DFT results

Within HSE06, orthorhombic PbHfS₃ in #62 is found to have a calculated band gap of 2.16 eV.

Within HSE06, monoclinic SbNS₂F₆ in #12 is found to have a calculated band gap of 3.43 eV.

Bi4Te5S in Cm was studied in HSE06 (remark: without spin-orbit coupling), where its calculated band gap equals 0.91 eV.

monoclinic CdSbS₂Br in #12 was studied in HSE06+D3, where its calculated band gap equals 2.35 eV.

Within r2SCAN, CeBN in Cmcm is found to have a calculated band gap of 0.00 eV.

2H-WS₂ in #194 was studied in HSE06, where its calculated band gap equals 1.55 eV. In the lab, it shows a band gap of 1.35 eV (layer-type).

calcite-type GaBO₃ was studied in HSE06, where its calculated band gap equals 6.24 eV.

Within DD-r²SCANH with spin-orbit coupling, monoclinic ZnBeGe₂N₄ in #7 is found to have a calculated band gap of 4.59 eV.

Within r²SCAN+U, Cu2MgO3 in Cmmm is found to have a calculated band gap of 1.36 eV. When Cu2MgO3 (Pmmn) is measured, the band gap is 1.0 eV.

rhombohedral ZnGaAsS in #160 was studied in an optimally tuned hybrid with spin-orbit coupling, where its calculated band gap equals 2.03 eV.

Within GW (G0W0@HSE06), rhombohedral La₂SeF₄ in #166 (start: HSE06) is found to have a calculated band gap of 5.71 eV.

tetragonal CuZn₂AlS₄ in #121 was studied in HSE06, where its calculated band gap equals 3.02 eV.

HgWO4 in C2/c was studied in r²SCANh, where its calculated band gap equals 3.56 eV.

Within DD-RSH-CAM with spin-orbit coupling, gamma-TaON is found to have a calculated band gap of 3.86 eV. Measurements on it find a band gap of 2.03 eV (powder, optical).

Within HSE06, Sr4Sn3O10 in I4/mmm is found to have a calculated band gap of 3.73 eV.

Within HSE06+D3, beta-InSe is found to have a calculated band gap of 1.21 eV. As measured, it has a band gap of 1.34 eV (12 K, photoluminescence).

hexagonal BN in #194 was studied in DD-r²SCANH, where its calculated band gap equals 5.97 eV. As measured, it has a band gap of 6.5 eV (hexagonal, approximate).

monoclinic KPbBP₂O₈ in #9 was studied in HSE06, where its calculated band gap equals 6.13 eV.

Within an optimally tuned hybrid with spin-orbit coupling, tetragonal Zn₃BeSe₄ in #121 is found to have a calculated band gap of 3.51 eV.

Within HSE06 with spin-orbit coupling, lapieite (CuNiSbS₃) is found to have a calculated band gap of 1.32 eV.

tetragonal Be₂SnSiP₄ in #82 was studied in HSE06, where its calculated band gap equals 1.64 eV.

CuAu-ordered Ga₂AsP was studied in HSE06, where its calculated band gap equals 1.90 eV. Experiment gives GaP0.5As0.5 (alloy, F-43m) a band gap of 2.05 eV.

monoclinic Ag₂ZrF₇ in #15 was studied in PBE0, where its calculated band gap equals 1.43 eV.

Within HSE06, orthorhombic InSbS₃ in #62 is found to have a calculated band gap of 2.13 eV.